First-principles data

According to r2SCAN meta-GGA, CdAl2S2O2 (Imma) has an average volume per atom of 14.3 Å^3/atom.

According to DFT (PBEsol), K3NaO6Se2 (No. 147) has an average volume per atom of 17.1 Å^3/atom.

At the DFT (PBEsol) level, Co4Fe8Ni3Pd (No. 25) shows an average volume per atom of 11.1 Å^3/atom.

According to DFT (PBE), In3P2As (P3m1) has an average volume per atom of 27.5 Å^3/atom.

According to LDA+U, Cu3In2O6Sc (No. 12) has an average volume per atom of 13.0 Å^3/atom.

According to r2SCAN meta-GGA, NaO2Sb (No. 15) has an average volume per atom of 15.3 Å^3/atom.

At the DFT (PBEsol) level, C2GePb3 (No. 20) shows an average volume per atom of 22.9 Å^3/atom.

According to PBE+D3, SnGeO4 (Cmmm) has an average volume per atom of 11.2 Å^3/atom.

According to MACE-MPA-0 (machine-learned potential), Sr3ZrHfTiO9 (Amm2) has an average volume per atom of 13.8 Å^3/atom.

At the MACE-MPA-0 (machine-learned potential) level, CdSr (No. 221) shows an average volume per atom of 33.9 Å^3/atom. In experiments on it, the volume is 32.07 Å³/atom (diffraction).

At the SevenNet-l3i5 (machine-learned potential) level, half-Heusler NiSbSc (No. 216) shows an average volume per atom of 19.0 Å^3/atom.

According to PET-MAD-S 1.6 (machine-learned potential), SnSi2Ge3 (Imm2) has an average volume per atom of 23.6 Å^3/atom.